[PBE] Ag₂NiPd (110) surface (Pmmm, #47), 4.6 Å thick: net magnetic moment μ = 0.18 μB/atom
[r²SCAN] GeSe₂ (P-3m1, #164), isolated sheet, thickness of 2 layers: DOS within ~0.2 eV of EF = 0.157 states/eV per atom
[PBE] TiSiC₂ (10-10) surface (P6₃mc, #186), 11.1 Å thick: mean NN distance = 1.889 Å, z_max − z_min of the slab's atomic positions = 10.62 Å, closest atom–atom distance = 1.801 Å
[MACE-MPA-0 (machine-learned potential)] ordered Sn₀.₅Ge₀.₅Se₀.₅Te₀.₅ (11-20) surface (R3m, #160), 19.1 Å thick: surface energy per unit area = 0.27 J/m^2
[r²SCAN+D3(BJ)] HfO2 (P-3m1), neutral Hf interstitial, 27-atom cell, O-rich: formation enthalpy = 11.62 eV
[PBEsol] L12 AgAu3 (Pm-3m): DOS within ~0.4 eV of EF = 0.271 states/eV per atom, VRH shear modulus G = 30.33 GPa, VRH-averaged elastic modulus E = 85.61 GPa, ΔE_mix vs. Fm-3m Ag and Fm-3m Au = -47.45 meV per atom
[PBEsol] Ti₃CN₂ (P-3m1, #164): lattice parameter a = 2.993 Å, c-axis length = 14.68 Å
[PBE] ordered W₀.₅Mo₀.₅S₁.₅Se₀.₅ (Cm, #8), neutral Mo vacancy (VMo), 36-atom supercell, elemental reference states (remark: doubtful: it includes the strain energy of another functional's geometry): formation enthalpy = 6.18 eV
[LDA] In₂S₃ (0001) surface (R-3c, #167), 5.8 Å thick: ionization energy = 6.08 eV
[PBE] ordered Mg₀.₂Cd₀.₂Hg₀.₆S (100) surface (Imm2, #44), 6.2 Å thick: conduction band minimum below the vacuum level = 4.47 eV
[LDA] Si (111) surface, 9.4 Å layer with hydrogen surface passivation: conduction band minimum below the vacuum level = 3.68 eV
[PBE] Al6P5N (P31m), C substituting for P (site 1 of 2), 1 in 15 (remark: doubtful: it includes the strain energy of another functional's geometry): substitution energy = 2.17 eV
[PET-OMAD-S (machine-learned potential)] ordered Ti₂Ga₀.₅Al₀.₅C (P-6m2, #187), neutral N in an interstitial position (Nᵢ), 32-atom supercell, elemental reference states: formation enthalpy = -1.38 eV
[r²SCAN+D3(BJ)] InBi₂SbS₆ (Cm, #8): harmonic mean of the directional hole effective masses = 0.949 m_e
[PBE] Co₁₆MoNbTi₆ (I-42m, #121) (remark: doubtful: it includes the strain energy of another functional's geometry): enthalpy of formation = -0.23 eV atom⁻¹
[PBE] ZrTiSi2 (Pmn21), (100) surface, 7.4 Å film: WF = 3.73 eV
[RPBE] NbTiS₄ (Cmmm, #65) (remark: doubtful: it includes the strain energy of another functional's geometry): enthalpy of formation = -0.93 eV atom⁻¹
[PBEsol] WPtNi (Imm2), (100) surface, 5.4 Å film: DOS within ~0.2 eV of EF = 0.696 states/eV per atom
[PET-MAD-S 1.6 (machine-learned potential)] RbGeCl₃ (P2₁/m, #11): volume = 31.3 Å³/atom; vs lab value: volume 30.86 Å³/atom (diffraction)
[r²SCAN] TiN, neutral Ti vacancy (VTi), 32-atom simulation cell, N-rich chemical potentials (remark: doubtful: it includes the strain energy of another functional's geometry): formation enthalpy = -0.49 eV
[PBE+D3(BJ)] BiSbS₃ (R3m, #160): lattice parameter a = 3.944 Å, c-axis length = 27.25 Å, mass density = 5.794 g/cm³, mean NN distance = 2.734 Å, avg. interlayer spacing = 9.082 Å
[PBEsol] GeSi2C2Sn (P3m1), Al substituting for Si (next to 4 C), 1 in 8: lattice parameter a = 3.488 Å, c-axis length = 8.808 Å, mean dopant-site bond length (CN = 4) = 2.131 Å, per-atom volume change ΔV/V0 = 0.992 %
[PBEsol] Cs₃P₂Br₄Cl₅ (P1, #1): volume = 30.5 Å³/atom
[r²SCAN+D3(BJ)] Mg2SnSiN4 (I-4) (remark: doubtful: it includes the strain energy of another functional's geometry): enthalpy of formation = -0.95 eV atom⁻¹
[LDA] hexagonal WSi2 (P6222), (11-20) surface, 9.9 Å film (remark: doubtful: it includes the strain energy of another functional's geometry): surface energy per unit area = 2.37 J/m^2
[LAK] ordered AlAs₀.₅P₀.₅ (P2₁/m, #11): volume = 22.9 Å³/atom
[rSCAN] KSnO3 (P4mm) (remark: doubtful): DOS within ~0.4 eV of EF = 0.737 states/eV per atom
[PBE] hawleyite (CdS), substitutional P on the S site (PS), site fraction 1/16: theoretical widest DOS gap near the Fermi level EF = 0.891 eV, theoretical electronic gap between occupied and empty levels = 0.000 eV; vs lab value: undoped CdS (sphalerite, F-43m): band gap 2.42 eV (298 K)
[PBE] Si4GeC3 (P-43m): energy relative to the composition-weighted average of SiGe and SiC in their F-43m forms = 407.7 meV per atom
[PBEsol] CrB-type YGe (010) surface, 21.5 Å thick: surface energy per unit area = 1.07 J/m^2
[PET-OMAD-S (machine-learned potential)] Ga₂AlIn₃N₆ (Cm, #8): VRH shear modulus G = 69.13 GPa, VRH-averaged elastic modulus E = 180.1 GPa, Γ-point frequency of the computational cell's topmost phonon branch = 689.9 cm⁻¹, energy relative to the composition-weighted average of InGaN₂ and InAlN₂ in their R3m forms = -1.655 meV per atom
[r²SCAN] Mg₄PbCaS₆O₂₄ (P-3, #147): enthalpy of formation = -2.13 eV atom⁻¹